Al3SbTe2 in #71 by PET-OMAD-S (machine-learned potential) → softest optical mode frequency at q = 0 (negative if unstable) 73.13 1/cm
NiPd2Sc3 in #123, -2% [110] uniaxial strain by r2SCAN → a-axis lattice constant 3.199 angstrom, c 9.969 angstrom, crystal density 6.618 g/cm^3, mean nearest-neighbor separation 2.760 angstrom, d_min(Sc–first shell) 2.714 angstrom, distance from scandium to the furthest atom in its first coordination sphere 3.440 angstrom
GaNbO4 in C2/m, +3% biaxial strain in the (010) plane by AK13 → calculated minimum direct band gap 4.273 eV
BInN2 in #115, +1.5% [001] uniaxial strain by mBEEF → volume per atom 10.0 Å³/atom
CdSe in #154 by rVV10 → volume per atom 26.0 Å³/atom; vs expt.: CdSe (P63mc): volume 28.05 Å³/atom (diffraction)
Nb2Ru in I4/mmm by HSEsol → elastic constant C13 164.4 GPa, elastic constant C33 388.7 GPa, elastic constant C44 77.45 GPa, isotropic Poisson ratio (VRH) 0.366, polycrystalline longitudinal elastic wave velocity vl 5.946 km/s, polycrystalline transverse sound velocity 2.735 km/s
Fr2AsOCl3F2 in Cm by r2SCAN+D3(BJ) → orientationally averaged electronic relative permittivity εr,∞ 2.570, zero-frequency electronic refractive index (directional average) 1.603
AlSiTe3 in #12 by MVS → calculated band-gap energy 1.87 eV
Al2N4SiZn in #121, at the lattice parameters of ZnAl2GeN4 by PET-MAD-S 1.6 (machine-learned potential) (remark: without LO-TO splitting) → highest phonon wavenumber at q = 0 (without LO–TO splitting) 766 1/cm
AgH2Ti2 in #139 by RPA@r2SCAN → formation energy from the elements -0.20 eV/atom
HNaSeZn in #166, biaxial ε∥ = +0.75%, (11-20) plane by r2SCAN+SOC → volume per atom 18.5 Å³/atom
PtS2SeSn in #12, biaxial ε∥ = -1.5%, (010) plane by rVV10 → volume per atom 24.7 Å³/atom